Ti2PdAgGa4 [Amm2] / r²SCAN / density: 7.565 g/cm³ / mean distance to the nearest neighbour: 2.556 Å / lattice constant a: 6.311 Å / lattice constant b: 3.891 Å / lattice constant c: 10.53 Å / mean distance from the Ag site to its 9 nearest neighbours: 2.733 Å
BaCuZn2 [R3m] / PBEsol / reflectance at 589 nm: 70.75 % / refractive index at 589 nm: 1.230 / extinction coefficient at 589 nm: 3.442 / refractive index at 193 nm: 0.777 / extinction coefficient at 193 nm: 1.534
Sc$_2$ZrTiCo$_4$ intermetallic [#123] / PBEsol / lowest optical phonon at the zone centre (negative if imaginary): 119.2 cm⁻¹
barium lead hafnium oxide BaPbHf$_2$O$_6$ [#225] / PBEsol / volume: 14.2 Å³ per atom
Ga4AlInN6 [Cmmm], +0.8% uniaxial strain along [001] / PBEsol (remark: doubtful: the gap is so narrow that the bands may be crossed or inverted) / calculated band gap: 0.09 eV
tetragonal WO3 [P4/ncc] / B3LYP (remark: doubtful: the cell's symmetry or starting geometry may have kept it from a lower structure) / calculated band gap: 2.10 eV [experiment: WO3 (P21/c): band gap 2.6 eV (n-type)]
PbSnSTe [P2/m] / r²SCAN / calculated band gap: 0.00 eV
R-Nb$_2$O$_5$, +1.5% isotropic strain within the (100) plane / r²SCAN / volume: 14.3 Å³ per atom [experiment: unstrained Nb2O5 (C2/m): volume 14.64 Å³/atom (diffraction)]
TlAuS2 [Cmcm], on the lattice of KAuS2 / LDA / calculated band gap: 0.62 eV
Hf$_3$SSe$_3$Te$_2$ [#8] / PBEsol / density of states within about 0.2 eV of the Fermi level: 0.104 states/eV per atom
lead cadmium sulfide Pb$_2$CdS$_3$ [#139], +0.5% isotropic strain within the (110) plane / r²SCAN / energy relative to the unstrained cell: 0.466 meV/atom / mean in-plane stress, positive in tension: 0.591 GPa
CaGe$_2$O$_5$ [#2], +3% isotropic strain within the (010) plane / r²SCAN / volume: 11.9 Å³ per atom [experiment: unstrained CaGe2O5 (P-1): volume 11.35 Å³/atom (diffraction)]
calcium gallium telluride CaGa$_2$Te$_4$ [#111] / r²SCAN / onset of strong absorption (10 per μm): 2.576 eV / reflectance at 589 nm: 25.04 % / refractive index at 589 nm: 2.985 / extinction coefficient at 589 nm: 0.217 / refractive index at 193 nm: 1.778 / extinction coefficient at 193 nm: 1.838
AlBNP [#12], 5 GPa / LDA / hole mass (harmonic mean over directions): 0.553 m_e
gold aluminum oxide AuAlO$_2$ [#33] / PBEsol / hole mass (harmonic mean over directions): 1.788 m_e
calcium nickel antimonide CaNi$_2$Sb$_2$ [#12] / r2SCAN-L / density of states within about 0.2 eV of the Fermi level: 0.490 states/eV per atom
C$_6$H$_8$Cl$_2$N$_2$Pt [#13] / HSE12s+SOC / calculated band gap: 3.24 eV
V$_2$Ni$_3$Zn intermetallic [#123] / MGGAC / density of states within about 0.4 eV of the Fermi level: 0.760 states/eV per atom
cesium potassium phosphide CsK$_5$P$_2$ [#156] / r²SCAN / shear modulus (Hill average): 6.10 GPa / Young's modulus (Hill average): 16.12 GPa / elastic constant C11: 25.01 GPa / elastic constant C12: 14.10 GPa / elastic constant C13: 7.16 GPa
FeCo$_9$Pd$_2$ intermetallic [#156], lattice parameters set to FeCo$_9$Ni$_2$ values / PBEsol / density of states within about 0.4 eV of the Fermi level: 1.031 states/eV per atom / spin polarisation near the Fermi level: -27.89 % / shear modulus (Hill average): 128.5 GPa / Young's modulus (Hill average): 340.1 GPa / elastic constant C11: 539.3 GPa / elastic constant C12: 265.0 GPa
BaAuCu$_2$ intermetallic [#166] / PBEsol / lowest optical phonon at the zone centre (negative if imaginary): 41.20 cm⁻¹
RuNiAl [P3m1] / PBEsol / elastic constant C12: 135.6 GPa / elastic constant C13: 106.0 GPa / elastic constant C33: 370.2 GPa / elastic constant C44: 85.01 GPa / Poisson's ratio (Hill average): 0.284 / longitudinal speed of sound in a polycrystal: 6.360 km/s
SrY$_3$Mg$_4$ intermetallic [#123] / PBEsol / elastic constant C33: 47.25 GPa / elastic constant C44: 31.73 GPa / Poisson's ratio (Hill average): 0.280 / longitudinal speed of sound in a polycrystal: 4.287 km/s / transverse speed of sound in a polycrystal: 2.371 km/s / elastic Debye temperature: 258.0 K
Co5Ni3 [Cmmm] / PBEsol / volume: 10.4 Å³ per atom